Calculated properties

| compound | space group | case | theory | atomic volume [Å³ per atom] | expt. |
|---|---|---|---|---|---|
| PbHg3SSe3 | P3m1 | - | DFT (PBEsol) | 30.1 | - |
| BaZrO₃ (BZO) | #11 | - | PET-OMAD-S (machine-learned potential) | 21.6 | BaZrO3 (Pm-3m): volume 14.73 Å³/atom (diffraction) |
| Cs2H2Te | C2/c | - | PET-OMAD-S (machine-learned potential) | 33.2 | - |
| GePPd₅ | #123 | - | PET-OMAD-S (machine-learned potential) | 14.6 | - |
| AlAsInP | #25 | under 1.5 GPa pressure | DFT (PBEsol) | 23.5 | - |
| C5H9NO3S | P1 | - | MACE-MPA-0+D3(BJ) (machine-learned potential) | 10.2 | volume 9.70 Å³/atom (298 K, diffraction) |
| C₈H₁₀S₄ | #4 | - | r²SCAN+D3(BJ)-ATM | 11.5 | - |
| C₃NbTi₃ | #63 | - | r2SCAN meta-GGA | 11.7 | - |
| Au₂Ga₃Zn | #132 | - | DFT (PBEsol) | 18.5 | - |
| Be3N2 | P63/mmc | +1.5% biaxial strain in the (0001) plane | rSCAN | 6.9 | unstrained Be3N2 (Ia-3): volume 6.75 Å³/atom (diffraction) |
| C₆H₁₄AuN₄O₁₂ | #2 | - | r²SCAN+D3(BJ) | 9.1 | - |
| GeNiTi | #189 | under 5 GPa pressure | DFT (PBEsol) | 13.1 | - |
| AsSeU | #129 | - | HSE06 hybrid DFT | 23.1 | volume 22.11 Å³/atom (diffraction) |
| β-TaNO | P21/c | - | PET-OMat-S (machine-learned potential) | 10.9 | volume 10.66 Å³/atom (diffraction) |
| Nb2Os3Sn2 | R3m | - | r2SCAN meta-GGA | 17.8 | - |
| C₁₂H₈AuN₅O₃ | #5 | +1.5% (001) biaxial strain | r²SCAN+D3(BJ) | 11.5 | - |